First-principles data

Ag3Au [P63/mmc, No. 194] | PET-OMAD-S (machine-learned potential) | highest zone-centre vibration of the computed cell 169.9 cm⁻¹ | energy of mixing from Au and Ag in the P63/mmc structure -38.35 meV/atom
GaSc3N3As [P3m1, No. 156] | DFT (PBEsol) (remark: doubtful: the cell is unstable against strain in DFT) | elastic constant C11 154.4 GPa | elastic constant C12 91.19 GPa | elastic constant C13 95.59 GPa | elastic constant C33 160.3 GPa | elastic constant C44 -68.59 GPa
Ti2VMoN2 [Imm2, No. 44] | DFT (PBEsol) | bulk modulus 213 GPa
YSeI [Pmmn], -3% biaxial strain in the (001) plane, other dimensions held | optB88-vdW | energy relative to the unstrained cell 20.61 meV/atom | mean in-plane stress, positive in tension -3.365 GPa
CuAgMnSiTe4 [I-4] | PET-OMat-S (machine-learned potential) | formation energy -0.09 eV/atom
Fr2ZnF5 [P4/mmm, No. 123], ε = +2% along [110], all other strain components zero | DFT (r2SCAN) | lowest optical phonon at the zone centre (negative if imaginary) 41.68 cm⁻¹
Na4AuBr2Cl [P2/m, No. 10] | DFT (r2SCAN) | mean distance from Br to its 6 nearest neighbours 2.956 Å
HfNi2Si2 [I4/mmm] | DFT (r2SCAN) | lattice constant a 3.724 Å | lattice constant c 9.623 Å | density 8.762 g/cm³ | mean distance to the nearest neighbour 2.371 Å | shortest distance from Hf to its first shell of neighbours 2.873 Å | longest distance from Hf to its first shell of neighbours 3.042 Å
rock-salt ZnO [Fm-3m, No. 225] | PET-MAD-S 1.6 (machine-learned potential) | volume 9.7 Å³/atom [expt.: ZnO (P63mc): volume = 11.90 Å³/atom (293 K, diffraction)]
AlO [Immm, No. 71] | DFT (PBEsol) | density 2.846 g/cm³ | mean distance to the nearest neighbour 1.893 Å | lattice constant a 3.218 Å | lattice constant b 3.750 Å | lattice constant c 8.314 Å | mean distance from the Al site to its 4 nearest neighbours 1.928 Å
Hf3TaO [Pm-3m, No. 221], ε = +4.5% along [110], all other strain components zero | r2SCAN+SOC | density of states within about 0.2 eV of the Fermi level 0.463 states/eV per atom | energy relative to the unstrained cell 31.06 meV/atom | uniaxial stress, positive in tension 12.09 GPa
CaHN [I4mm, No. 107] | r2SCAN+D3(BJ) | formation energy -0.94 eV/atom
Sr3VO4 [P2/c, No. 13] | DFT (r2SCAN) | volume 15.0 Å³/atom
HgPb2Br4 [C2/m, No. 12] | DFT (PBEsol) | formation energy -0.83 eV/atom
PtCo2Si2 [P4/mbm, No. 127] | DFT (r2SCAN) | formation energy -0.40 eV/atom
Ga3GeCN3 [Pm, No. 6], P = 3 GPa | PET-OMat-S (machine-learned potential) | volume 11.7 Å³/atom
CrB-type NbB [Cmcm, No. 63] | r2SCAN-L | volume 11.4 Å³/atom [expt.: volume = 11.39 Å³/atom (diffraction)]
InGa3S4Te2 [P1, No. 1] | DFT (PBEsol) | calculated band gap 1.38 eV
NaCl, under biaxial strain of +0.8% in the (110) plane | GW (G0W0 from LDA) | calculated smallest direct gap 8.030 eV [expt.: unstrained NaCl (Fm-3m): band gap = 9.0 eV (approximate, optical absorption)]
ZrNiCuSi2 [I-4m2], +1.2% uniaxial strain along [100] | SOGGA | volume 13.7 Å³/atom
SnGe8Si3 [Pmm2, No. 25] | GFN1-xTB (tight binding) | calculated band gap 0.00 eV
MnP-type VS, under biaxial strain of +1% in the (001) plane | AM05 | density of states within about 0.2 eV of the Fermi level 0.911 states/eV per atom | energy relative to the unstrained cell 2.070 meV/atom | mean in-plane stress, positive in tension 2.699 GPa
La2MgZnN [P4/mmm, No. 123], P = 3 GPa | DFT (r2SCAN) | lowest optical phonon at the zone centre (negative if imaginary) -26.87 cm⁻¹
Ca2Bi2AlBO8 [Cm, No. 8] | DFT (PBEsol) | mean electronic relative permittivity 4.496 | long-wavelength refractive index (mean over directions) 2.120
Mn2RuAl3 [P4/mmm, No. 123] | PBEsol+DMFT | largest lasting moment of a d shell in the paramagnet 2.254 μB | largest instantaneous moment of a d shell 2.745 μB
CaS3 [Aea2, No. 41] | GLLB-SC | electron effective mass 0.77 m_e
HfTa4NbC6 [P3m1, No. 156] | PET-MAD-S 1.6 (machine-learned potential) | bulk modulus 253 GPa
Ti2PtAl3 [R-3m, No. 166] | PET-OMat-S (machine-learned potential) | lowest optical phonon at the zone centre (negative if imaginary) 87.18 cm⁻¹
HgGa2PbCl4 [C2/m, No. 12] | PET-OMAD-S (machine-learned potential) (remark: without LO-TO splitting) | highest zone-center phonon 207 cm-1
Mg2Al3GaO8 [Cm, No. 8] | DFT (LDA) | calculated band gap 4.58 eV
Pt3Se2 [R32, No. 155] | MACE-MPA-0 (machine-learned potential) | lowest optical phonon at the zone centre (negative if imaginary) 62.17 cm⁻¹
Ge [Ia-3, No. 206] | HISS | calculated band gap 0.00 eV